GaScB$_{2}$N$_{4}$ [#111], [110] axis strained by +1.6%, remaining dimensions unchanged
functional: r2SCANh
theoretical band gap: 3.42 eV

thortveitite-type Zn$_{2}$P$_{2}$O$_{7}$
functional: HSE06@PBE
theoretical band gap: 5.60 eV

chalcopyrite MgSiN$_{2}$
functional: PBE0@PBE
theoretical band gap: 5.41 eV
observed: MgSiN2 (wurtzite-type superstructure, orthorhombic, Pna21): band gap 5.6 eV (powder, X-ray absorption and emission spectroscopy)

GeSi$_{3}$ [#63], uniaxially strained by +3% along [001]
functional: GW (G0W0 from PBEsol)
theoretical band gap: 0.66 eV

AlIn$_{5}$P$_{6}$ [#8], [001] axis strained by +3%, remaining dimensions unchanged
functional: RPBE
theoretical band gap: 0.85 eV

SnZr$_{3}$S$_{8}$ [#44], fixed Mo$_{3}$SnS$_{8}$ cell
functional: rev-vdW-DF2
theoretical band gap: 0.00 eV

ZrErC$_{2}$ [#166]
functional: DFT (r2SCAN)
theoretical band gap: 0.00 eV

AlGa$_{5}$In$_{2}$P$_{8}$ [#156], uniaxially strained by +2% along [1$\bar{1}$00]
functional: PBEsol+D3
theoretical band gap: 0.53 eV

Ti$_{3}$HfO$_{8}$ [#12], uniaxially strained by -0.75% along [001]
functional: hybrid DFT (HSE06)
theoretical band gap: 3.43 eV

PbCaNb2O6 [P4/mmm]
functional: DFT (PBEsol)
theoretical band gap: 0.00 eV

Ge$_{3}$C [#8]
functional: r2SCAN+SOC
theoretical band gap: 0.00 eV

SnHfO$_{4}$ [#13]
functional: HSE06@PBE
theoretical band gap: 5.17 eV

NbZr$_{3}$C$_{4}$ [#166], +2% (0001) biaxial strain, out-of-plane dimension fixed
functional: DFT-LDA
theoretical band gap: 0.00 eV

Zn$_{4}$Se$_{3}$Te [#8]
functional: HSE06@PBE
theoretical band gap: 1.87 eV

Cs2NaFeF6 [Fm-3m]
functional: mBJ
theoretical band gap: 3.68 eV

VTiGeSi$_{3}$ [#5], uniaxially strained by -3.6% along [100]
functional: DFT-LDA
theoretical band gap: 0.00 eV

RbSnBr2I [P4/mmm]
functional: DFT (PBE)
theoretical band gap: 0.36 eV

Ge$_{5}$Si [#164], under biaxial strain of -2% in the (0001) plane
functional: DFT (r2SCAN)
theoretical band gap: 0.25 eV

Cu$_{2}$AgCo [#166]
functional: rSCAN
theoretical band gap: 0.00 eV

Bi$_{5}$SbSe$_{4}$Te$_{5}$ [#156]
functional: DFT (r2SCAN)
theoretical band gap: 0.57 eV

Cs2AgAsCl6 [Fm-3m], on the lattice of Cs2AgSbCl6
functional: LAK
theoretical band gap: 1.88 eV

galena (PbS), under biaxial strain of -1% in the (001) plane
functional: GLLB-SC
theoretical band gap: 1.14 eV
observed: unstrained PbS (NaCl type, Fm-3m): band gap 0.42 eV

ZrNF [#129]
functional: revPBE
theoretical band gap: 2.12 eV

InSe, sheet, -1.5% biaxial strain in its plane
functional: HSE06@PBE
theoretical band gap: 2.70 eV